Calculated properties

Calculations on ordered Cd$_{0.5}$Hg$_{0.5}$Te in P-4m2 (+2% uniaxial strain along [100]) with HSE06 yield a calculated VBM–CBM gap of 0.47 eV. With HSE06@PBE, we obtain for Mg$_3$Se$_2$S in Cmc2$_1$ a calculated VBM–CBM gap of 3.80 eV. With HSE06@PBE, we obtain for BaMg$_2$Bi$_2$ intermetallic in P-3m1 (on the lattice of BaMg2Sb2) a calculated VBM–CBM gap of 1.19 eV. In the lab, TiSr2O4 (I4/mmm) shows a band gap of 3.5 eV (powder, UV-Vis against BaSO4). With r²SCANh, we obtain for Ruddlesden-Popper TiSr$_2$O$_4$ in I4/mmm a calculated VBM–CBM gap of 3.28 eV. With HSE06@PBE, we obtain for ordered Sn$_{0.5}$Si$_{4.5}$C in P3 (+2% biaxial strain in the (0001) plane) a calculated VBM–CBM gap of 1.10 eV. With LDA, we obtain for ordered Cd$_{0.75}$Zn$_{0.25}$S in P3m1 a calculated VBM–CBM gap of 1.00 eV. Calculations on Sn$_2$GeSe$_3$ in P-3m1 (-2.25% biaxial strain in the (0001) plane, other dimensions held) with HSE06 (remark: doubtful: the step to a band edge, which was taken from another method's bands, may not hold here) yield a calculated VBM–CBM gap of 0.00 eV. With PBEsol0, we obtain for Tl$_3$SbTe$_3$ in R3m (+4.5% shear strain between [1-100] and [0001]) a calculated VBM–CBM gap of 1.45 eV.